{"compound": "tetragonal Cs2KNiF5", "space_group": "P4/mbm, no. 127", "method": "DFT (r2SCAN)", "magnetic moment [μB/atom]": 0.22}
{"compound": "Hf3GeO8", "space_group": "P4/mmm", "method": "DFT-PBE", "formation energy [eV/atom]": -2.81}
{"compound": "monoclinic SiO2", "space_group": "Cc, no. 9", "system": "uniaxial [010] strain of -1.2%", "experiment": "unstrained SiO2 (P42/mnm): optical gap = 8.75 eV (single crystal, 290 K, optical absorption threshold)", "method": "DFT (r2SCAN)", "calculated smallest direct gap [eV]": 6.368}
{"compound": "trigonal V6PN2", "space_group": "P312, no. 149", "method": "PET-OMat-S (machine-learned potential)", "volume [Å³/atom]": 11.9}
{"compound": "orthorhombic Gd2NdRhGa10", "space_group": "Pmmm, no. 47", "method": "PBE+U", "volume [Å³/atom]": 20.3}
{"compound": "monoclinic MnFe2CoNi2", "space_group": "P2/m, no. 10", "system": "uniaxial [010] strain of +1.6%", "method": "DFT-PBE", "longest distance from Co to its first shell of neighbours [Å]": 2.923, "mean transverse strain [%]": -0.600}
{"compound": "CoAgCuPd", "space_group": "P3m1", "system": "+1.6% biaxial strain in the (0001) plane", "method": "DFT-PBE", "magnetic moment [μB/atom]": 0.50}
{"compound": "CuNi", "space_group": "P-6m2", "method": "DFT-PBEsol", "remark": "doubtful", "density of states within about 0.2 eV of the Fermi level [states/eV per atom]": 0.829}
{"compound": "orthorhombic GeSi3O8", "space_group": "Cmmm, no. 65", "method": "PW91", "remark": "doubtful: it includes the strain energy of another functional's geometry", "formation energy [eV/atom]": -2.33}
{"compound": "hexagonal SnGe", "space_group": "P6_3mc, no. 186", "method": "DFT (LDA)", "density [g/cm³]": 5.731, "mean distance to the nearest neighbour [Å]": 2.618, "lattice constant a [Å]": 4.269, "lattice constant c [Å]": 7.025, "shortest distance from Sn to another atom [Å]": 2.618}
{"compound": "cubic FeCl3", "space_group": "Pm-3m, no. 221", "system": "at p = 4 GPa", "experiment": "FeCl3 (R-3) at ambient pressure: volume = 23.04 Å³/atom (diffraction)", "method": "DFT-PBE", "volume [Å³/atom]": 24.9}
{"compound": "hexagonal CsW3O9", "space_group": "P6/mmm, no. 191", "system": "uniaxial [0001] strain of +1%", "method": "SevenNet-l3i5 (machine-learned potential)", "volume [Å³/atom]": 14.9}